Computed values

trigonal Zn2SSe (No. 156) by DFT (LDA) -> enthalpy of formation -0.76 eV per atom
Ba2SrTi3O9 (Cmmm) by SevenNet-l3i5 (machine-learned potential) -> volume per atom 12.8 A^3/atom
cubic Laves phase Mo2Zr by LAK -> density of states within about 0.2 eV of the Fermi energy 0.494 states/eV per atom
GeSb2STe3, sheet, -1.5% uniaxial strain in its plane, at right angles to a shortest lattice vector by DFT (r2SCAN) (remark: doubtful) -> CBM depth below vacuum 4.46 eV
WRe3 (P4/mmm) by LAK -> volume per atom 15.4 A^3/atom
W (Im-3m) by PW91 -> volume per atom 16.1 A^3/atom [measured: volume = 15.85 Å³/atom (diffraction)]
Al4Te2SeS, 2D form by DFT-PBE (remark: doubtful) -> CBM depth below vacuum 3.76 eV
21R-SiC (No. 160) by rev-vdW-DF2 -> volume per atom 10.4 A^3/atom [measured: SiC (P3m1): volume = 10.34 Å³/atom (diffraction)]
monoclinic InSc4YN6 (No. 12) by DFT-PBE (remark: doubtful: it includes the strain energy of another functional's geometry) -> enthalpy of formation -1.46 eV per atom
monoclinic V6Li2O13 (No. 12) by PBE+U -> lattice parameter a 12.12 Å, lattice parameter b 3.706 Å, length of lattice vector c 11.15 Å, angle between the a and c axes of the conventional cell 101.1 deg [measured: a = 11.857, b = 3.66, c = 10.909 Å (single crystal, 293 K, single-crystal X-ray diffraction, on the paper's own axes)]
monoclinic Zn5MgO6 (No. 8) by HSE06@PBE -> calculated VBM–CBM gap 2.82 eV
SrSnO3 (P4/mmm), on the lattice of SrTiO3 by GW (G0W0@PBEsol) -> calculated VBM–CBM gap 5.30 eV [measured: unstrained SrSnO3 (Pnma): band gap = 3.9 eV (powder, 295 K, UV-Vis-NIR reflectance)]
tetragonal AlGaCdSe4 (No. 82) by DFT (r2SCAN) -> hole effective mass (harmonic mean over directions) 0.970 m₀
orthorhombic NiPdPtFe (No. 47), -0.75% biaxial strain in the (010) plane by LAK -> density of states within about 0.2 eV of the Fermi energy 0.537 states/eV per atom, mean magnitude of the group velocity on the Fermi surface 4.244 10⁵ m/s, spin polarisation near the Fermi level -62.97 %, largest atomic spin magnetic moment 3.472 μ_B
monoclinic W3NbS4Se4 (No. 6), +1.5% uniaxial strain along [010] by PBE+D3(BJ) -> volume per atom 19.1 A^3/atom
trigonal Cd2CaAs2 (No. 164), -0.5% biaxial strain in the (0001) plane by SevenNet-0 (machine-learned potential) (remark: without LO-TO splitting) -> highest optical phonon frequency at Γ 161 cm⁻¹
cubic Cu (No. 229) by DFT-PBEsol -> D_calc 9.260 g/cm³, mean nearest-neighbour distance 2.455 Å, lattice parameter a 2.835 Å, average nearest-neighbor distance at the 8-coordinate Cu site 2.455 Å [measured: Cu (Fm-3m): density = 8.93 g/cm³ (wire)]
orthorhombic SnCuNi2 (No. 40), +1% biaxial strain in the (001) plane, other dimensions held by DFT-PBEsol -> calculated VBM–CBM gap 0.00 eV
monoclinic C9Si7 (No. 6) by PET-MAD-S 1.6 (machine-learned potential) -> enthalpy of formation 0.45 eV per atom
cubic Li2S (No. 225) by hybrid DFT (HSE06) -> calculated VBM–CBM gap 4.30 eV
tetragonal Ti4CN (No. 119), -0.5% biaxial strain in the (001) plane by DFT-PBEsol -> calculated VBM–CBM gap 0.00 eV
trigonal MgGeN2 (No. 156) by DFT-PBEsol -> Voigt–Reuss–Hill shear modulus 70.85 GPa, E_Hill 181.9 GPa, elastic modulus C11 253.9 GPa, elastic modulus C12 100.1 GPa, elastic modulus C13 69.94 GPa, elastic modulus C33 275.0 GPa
orthorhombic AlScYN3 (No. 44) by DFT (r2SCAN) -> enthalpy of formation -1.68 eV per atom
monoclinic Ni2GeSi (No. 4) by DFT (LDA) -> density of states within about 0.2 eV of the Fermi energy 0.388 states/eV per atom
monoclinic In2Al3P3Sb2 (No. 8) by HSE06@PBE -> calculated VBM–CBM gap 1.64 eV
BaPd2As2 (C2/m), on the lattice of BaNi2As2 by DFT-PBE -> mean nearest-neighbour distance 2.672 Å, average nearest-neighbor distance at the 4-coordinate Pd site 2.513 Å
cubic Sn4Pt3PdTi4 (No. 215), +6.75% shear strain between [110] and [001] by hybrid DFT (HSE06) -> calculated minimum vertical band gap 0.880 eV
Al2SiO5 (Cmcm) by DFT-PBE -> enthalpy of formation -2.76 eV per atom [measured: Al2SiO5 (phase not stated): formation enthalpy = -619.5 kcal/mol (298 K)]
cubic Cd4SeS3 (No. 215) by r2SCAN+rVV10 -> calculated minimum vertical band gap 1.341 eV
orthorhombic Sn4S3Se (No. 65), +2.25% biaxial strain in the (001) plane by DFT (LDA) -> volume per atom 24.4 A^3/atom
monoclinic Al2GaBN4 (No. 6), at 12 GPa by DFT-PBE -> calculated minimum vertical band gap 3.539 eV
orthorhombic Ti2HfSiO8 (No. 47) by DFT-PBE (remark: doubtful: it includes the strain energy of another functional's geometry) -> enthalpy of formation -2.92 eV per atom